Rh5Ni (P-3m1, No. 164) / DFT-PBEsol / lowest Γ-point phonon frequency excluding acoustic modes (imaginary reported as negative): 73.57 1/cm
PuRu2Si2 (Fmmm, No. 69), +3.6% isotropic strain within the (001) plane / DFT-PBEsol (remark: not the ground state) / calculated band gap Eg: 0.0 eV
gamma-Ti3O5 (C2/c, No. 15), strained +3% in shear between [010] and [100] / DFT-PBEsol (remark: doubtful: the average over energy may be far from the value at the Fermi level itself, and can even change the other way) / electronic DOS in a window of about ±0.4 eV centered on the Fermi energy: 0.702 states/eV per atom
In4AlP5 (I-4m2, No. 119) / DFT-PBEsol / harmonic average of the effective mass of holes over crystal directions: 0.175 m0
In2B4PSb5 (P3m1, No. 156) / DFT-r2SCAN / E_form: 0.3 eV/atom
LaW2SiGeC (P4mm, No. 99), fixed LaCr2SiGeC cell / PET-OMat-S (machine-learned potential) / elastic stiffness c44: 111.8 GPa / ν_VRH: 0.298 / longitudinal wave velocity of the polycrystalline aggregate: 6.100 km/s / transverse sound velocity vt of the polycrystalline aggregate: 3.272 km/s / Debye temperature from elastic constants: 440.6 K
hexagonal Sb2Te (P-3m1, No. 164), -3% strain applied along the [11-20] axis / r²SCAN+D3(BJ) / lattice constant a: 4.304 Å / c lattice constant: 18.04 Å / calculated density: 6.519 g/cm3 / average nearest-neighbor distance ⟨dNN⟩: 2.959 Å / smallest first-neighbour distance of tellurium: 2.981 Å / maximum first-shell bond length around tellurium: 3.161 Å; vs experiment: unstrained Sb2Te (trigonal, P-3m1): a = 4.274, c = 17.652 Å
Cs2Tl3I2Br3 (C2/m, No. 12) / SevenNet-0 (machine-learned potential) / E_form: -1.3 eV/atom
LiFeSn2O6 (R3, No. 146), parallel (FM) spin order / DSH / calculated band gap Eg: 4.6 eV
Li2SnGeSe4 (Cm), on the lattice of Li2SnGeS4 / DFT-PBEsol / conduction-band effective mass: 0.25 m0
W3TaSe8 (P-6m2, No. 187) / rev-vdW-DF2 / E_form: -0.6 eV/atom
TiMoS2Te2 (P-6m2, No. 187) / r²SCAN+rVV10 / electronic DOS in a window of about ±0.2 eV centered on the Fermi energy: 0.657 states/eV per atom / spin polarisation near the Fermi level: 33.00 % / max. atomic spin moment ms: 0.157 μ_B
Y5ScSb6 (C2/m), +1.5% biaxial strain in the (001) plane, other dimensions held / DFT-r2SCAN / electronic DOS in a window of about ±0.4 eV centered on the Fermi energy: 0.126 states/eV per atom / elastic strain energy: 5.703 meV/atom / mean in-plane stress σ∥ (positive = tensile): 2.071 GPa
LaIrGe3 (I4mm) / DFT-r2SCAN / calculated density: 9.127 g/cm3 / average nearest-neighbor distance ⟨dNN⟩: 2.596 Å / lattice constant a: 4.449 Å / c lattice constant: 10.09 Å / mean distance d_avg of the 5 nearest atoms from the Ir site: 2.449 Å; vs experiment: a = 4.434 Å (single crystal, 300 K, single-crystal X-ray diffraction)
MoCu3Co2 (P-6m2, No. 187), fixed MoRu3Co2 cell / DFT-PBEsol / electronic DOS in a window of about ±0.2 eV centered on the Fermi energy: 1.010 states/eV per atom / spin polarisation near the Fermi level: -49.01 % / max. atomic spin moment ms: 1.718 μ_B
Se3Te2 (Cc) / rev-vdW-DF2 / volume: 35 Å³ per atom